Computed values

According to GGA-PBEsol, InN (space group F-43m) (-1.6% biaxial strain in the (001) plane) has a mean atomic volume of 15.2 Å³ per atom. Measurements on unstrained InN (P63mc) find a volume of 15.39 Å³/atom (diffraction).
At the r²SCAN level, SrAg2O2 (space group P-3m1) shows a mean atomic volume of 15.8 Å³ per atom.
According to HSE, PtIrGe2 (space group Pmc2_1) has a mean atomic volume of 15.8 Å³ per atom.
At the LAK level, Sc2O2S (space group P-3m1) shows a mean atomic volume of 13.9 Å³ per atom. Experimentally, Sc2O2S (P63/mmc) has a volume of 13.43 Å³/atom (diffraction).
At the HSE level, B2 PdCu (space group Pm-3m) shows a mean atomic volume of 13.5 Å³ per atom. Experimentally, it has a volume of 13.34 Å³/atom (diffraction).
According to PET-MAD-S 1.6+D3(BJ) (machine-learned potential), PF5 (space group P6_3/mmc) (at 0.5 GPa) has a mean atomic volume of 12.3 Å³ per atom.
At the r²SCAN level, MgZnTe2 (space group Pmn2_1) shows a mean atomic volume of 31.1 Å³ per atom.
At the HSE12s+SOC level, La4Ga4O4Se3S5 (space group Pm) shows a mean atomic volume of 19.1 Å³ per atom.
At the PET-OMat-S (machine-learned potential) level, NbIr4 (space group I4/m) shows a mean atomic volume of 15.2 Å³ per atom.
According to r²SCAN+D4, K2NaH2F (space group Cmcm) has a mean atomic volume of 18.2 Å³ per atom.
According to HSE, double perovskite Sr2AlTaO6 (space group Fm-3m) has a mean atomic volume of 11.8 Å³ per atom.
At the DFT-LDA level, MgSO4 (space group Cmcm) shows a mean atomic volume of 10.5 Å³ per atom. Experiment gives MgSO4 (Cmcm) a volume of 10.96 Å³/atom (4 K, diffraction).